First-principles data

## Hg₃I₃N in No. 6
AM05 results
volume per atom: 30.0 A^3/atom

## GaRh₃ in No. 221
HSE06 results
volume per atom: 13.7 A^3/atom

## Cd₂Li₂Rb₂SSe₃ in No. 5
PET-MAD-S 1.6 (machine-learned potential) results
volume per atom: 26.5 A^3/atom

## CaAuGaAl2 in I4mm
HSE06 results
volume per atom: 19.9 A^3/atom

## Ga₃InP₃Sb in No. 156, -1.6% biaxial strain parallel to (112̄0)
LDA results
volume per atom: 22.5 A^3/atom

## HfO₆Sn₂ in No. 162
LDA+U results
volume per atom: 11.9 A^3/atom

## Cd₃Ga₂InP₃Se₃ in No. 8
PBEsol results
volume per atom: 24.6 A^3/atom

## Ga₂In₅P₇ in No. 160
PBEsol results
volume per atom: 23.9 A^3/atom

## Ni2InF8 in C2/m
r2SCAN+rVV10 results
remark: not the ground state
volume per atom: 12.0 A^3/atom

## Al₃AsP₂ in No. 119
PET-MAD-S 1.6 (machine-learned potential) results
volume per atom: 21.3 A^3/atom

## InLu in No. 123
r2SCAN results
volume per atom: 24.6 A^3/atom

## ClLiO₂ in No. 63
rev-vdW-DF2 results
volume per atom: 14.2 A^3/atom
expt.: ClLiO2 (P42/ncm): volume = 14.35 Å³/atom (293 K, diffraction)

## CuMg₅ in No. 189
PET-OMAD-S (machine-learned potential) results
volume per atom: 19.5 A^3/atom

## Br₆IrMn in No. 148
HISS results
remark: doubtful
volume per atom: 26.4 A^3/atom

## C₄TaZr₃ in No. 221
PBEsol results
volume per atom: 12.2 A^3/atom

## AlGa₅N₂Sb₄ in No. 156
PET-OMat-S (machine-learned potential) results
volume per atom: 23.7 A^3/atom

## O₈Sn₃Zr in No. 8
PBEsol results
volume per atom: 14.3 A^3/atom

## Bi₂CaHfO₆ in No. 146
PBEsol results
volume per atom: 14.7 A^3/atom

## Ag₂PbTe₄Zn in No. 121, external pressure of 2 GPa
PBEsol results
volume per atom: 30.7 A^3/atom

## Co9Ni2Ir in P-62m
r2SCAN results
volume per atom: 11.0 A^3/atom

## CuLaSb in No. 194
MACE-MPA-0 (machine-learned potential) results
volume per atom: 24.9 A^3/atom

## Hf2ZrCN2 in P3m1
SevenNet-l3i5 (machine-learned potential) results
volume per atom: 12.2 A^3/atom

## AgAuIn₃Sn in No. 25, external pressure of 1.5 GPa
PBEsol results
volume per atom: 23.2 A^3/atom

## CdCoNiPb in No. 216
r2SCAN results
volume per atom: 16.3 A^3/atom